Computed values

compound & symmetry & functional & result & experiment \\
\hline
SiO2 & I-42d & DFT (r2SCAN) & field gradient Vzz (Si) -0.054 ×10²¹ V/m²; field gradient's asymmetry (Si) 0.00; field gradient Vzz (O) 9.11 ×10²¹ V/m²; field gradient's asymmetry (O) 0.17; quadrupole coupling size (O) 5.64 MHz; highest NQR line (O) 1.68 MHz & SiO2 (P41212): field gradient asymmetry = 0.125 (for O), quadrupole coupling = 5.3 MHz (for O, for ¹⁷O) \\
Th2Cr2C3 & C2/m & DFT (r2SCAN) & field gradient Vzz (Th) 53.1 ×10²¹ V/m²; field gradient's asymmetry (Th) 0.85; quadrupole coupling size (Th) 3996 MHz; highest NQR line (Th) 1082 MHz; field gradient Vzz (Cr) -6.98 ×10²¹ V/m²; field gradient's asymmetry (Cr) 0.27 & - \\